- chromium molybdenum oxide (CrMoO4) in R3m, 1/1 superlattice: r2SCAN+rVV10 theoretical density 5.642 g/cm^3, average distance from each atom to its closest neighbor 1.970 angstrom, a 2.728 angstrom, unit cell dimension c 29.03 angstrom, Cr–neighbour distance averaged over the 6 closest atoms 1.936 angstrom, Mo–neighbour distance averaged over the 6 closest atoms 2.004 angstrom
- FeRuNi2Au4 in P4mm, 2 + 2 superlattice: PBEsol theoretical density 15.49 g/cm^3, average distance from each atom to its closest neighbor 2.580 angstrom, a 2.741 angstrom, unit cell dimension c 30.30 angstrom, Fe–neighbour distance averaged over the 12 closest atoms 2.627 angstrom, Ru–neighbour distance averaged over the 12 closest atoms 2.685 angstrom
- Zr2Mn2Zn6CuHg in R3m, 1/1 superlattice: PBEsol theoretical density 8.830 g/cm^3, average distance from each atom to its closest neighbor 2.596 angstrom, a 4.992 angstrom, unit cell dimension c 24.81 angstrom, Cu–neighbour distance averaged over the 6 closest atoms 2.422 angstrom, Hg–neighbour distance averaged over the 6 closest atoms 2.618 angstrom
- Co-Fe-Al-Ga compound Co4Fe2AlGa in P4/mmm, 1/1 superlattice: PBEsol theoretical density 8.271 g/cm^3, average distance from each atom to its closest neighbor 2.436 angstrom, a 3.978 angstrom, unit cell dimension c 5.634 angstrom, Al–neighbour distance averaged over the 8 closest atoms 2.435 angstrom, Ga–neighbour distance averaged over the 8 closest atoms 2.439 angstrom
- TiZrSSe3 in Pm: r2SCAN+D3(BJ) theoretical density 4.899 g/cm^3, average distance from each atom to its closest neighbor 2.525 angstrom, a 6.025 angstrom, cell parameter along the b axis 3.642 angstrom, unit cell dimension c 6.304 angstrom, interaxial angle β in the conventional cell 90.28 deg
- ScGaGeTe in P2/m, 1/1 superlattice: r²SCAN theoretical density 5.584 g/cm^3, average distance from each atom to its closest neighbor 2.698 angstrom, a 7.203 angstrom, cell parameter along the b axis 3.940 angstrom, unit cell dimension c 7.213 angstrom, interaxial angle β in the conventional cell 113.8 deg
- Hf3Zr3FeSe2 in P31m, 2 + 2 superlattice: r²SCAN theoretical density 9.941 g/cm^3, average distance from each atom to its closest neighbor 2.711 angstrom, a 7.518 angstrom, unit cell dimension c 6.981 angstrom, Hf–neighbour distance averaged over the 2 closest atoms 2.712 angstrom, Zr–neighbour distance averaged over the 2 closest atoms 2.684 angstrom
- manganese chromium boride (MnCrB2) in I-4m2, 1/1 superlattice: PBEsol theoretical density 6.611 g/cm^3, average distance from each atom to its closest neighbor 1.960 angstrom, a 2.908 angstrom, unit cell dimension c 15.27 angstrom, Cr–neighbour distance averaged over the 7 closest atoms 2.185 angstrom, Mn–neighbour distance averaged over the 7 closest atoms 2.131 angstrom
- Mg2TaPd3 in P4/mmm: r²SCAN theoretical density 9.651 g/cm^3, average distance from each atom to its closest neighbor 2.754 angstrom, Pd–neighbour distance averaged over the 12 closest atoms 2.820 angstrom
- WNbSe2S2 in P3m1, 4 + 4 superlattice: r2SCAN+D3(BJ) theoretical density 6.940 g/cm^3, average distance from each atom to its closest neighbor 2.500 angstrom, a 3.308 angstrom, unit cell dimension c 25.18 angstrom, S–neighbour distance averaged over the 3 closest atoms 2.451 angstrom, Se–neighbour distance averaged over the 3 closest atoms 2.549 angstrom
- SnPbBiSbO4Cl2 in Cm, 2/2 superlattice: r²SCAN theoretical density 6.905 g/cm^3, average distance from each atom to its closest neighbor 2.400 angstrom, a 12.48 angstrom, cell parameter along the b axis 5.552 angstrom, unit cell dimension c 10.99 angstrom, interaxial angle β in the conventional cell 90.06 deg
- LaAsTe in Pnma: r²SCAN theoretical density 6.471 g/cm^3, average distance from each atom to its closest neighbor 2.986 angstrom, a 18.95 angstrom, cell parameter along the b axis 4.203 angstrom, unit cell dimension c 4.401 angstrom, La–neighbour distance averaged over the 9 closest atoms 3.283 angstrom [measured: a = 7.835, b = 4.172, c = 10.299 Å (153 K, diffraction, on the paper's own axes)]
- scandium hafnium zirconium nitride (Sc2HfZrN4) in P4/mmm, 2/2 superlattice: r²SCAN theoretical density 7.455 g/cm^3, average distance from each atom to its closest neighbor 2.247 angstrom, a 3.201 angstrom, unit cell dimension c 18.07 angstrom, Hf–neighbour distance averaged over the 6 closest atoms 2.253 angstrom, Zr–neighbour distance averaged over the 6 closest atoms 2.270 angstrom
- Cs2Pb2AsP in R3m, 2/2 superlattice: HSE06 theoretical density 5.884 g/cm^3, average distance from each atom to its closest neighbor 3.020 angstrom, a 4.310 angstrom, unit cell dimension c 82.75 angstrom, As–neighbour distance averaged over the 3 closest atoms 2.825 angstrom, P–neighbour distance averaged over the 3 closest atoms 2.782 angstrom
- Ti4Fe2IrRh in P4/mmm, 1 + 1 superlattice: PBEsol theoretical density 9.125 g/cm^3, average distance from each atom to its closest neighbor 2.604 angstrom, a 4.258 angstrom, unit cell dimension c 6.004 angstrom, Ir–neighbour distance averaged over the 8 closest atoms 2.606 angstrom, Rh–neighbour distance averaged over the 8 closest atoms 2.604 angstrom
- CuAgP2N4 in P2221, 2 + 2 superlattice: HSE06 theoretical density 5.819 g/cm^3, average distance from each atom to its closest neighbor 1.789 angstrom, a 4.686 angstrom, cell parameter along the b axis 7.514 angstrom, unit cell dimension c 4.691 angstrom, Cu–neighbour distance averaged over the 4 closest atoms 2.230 angstrom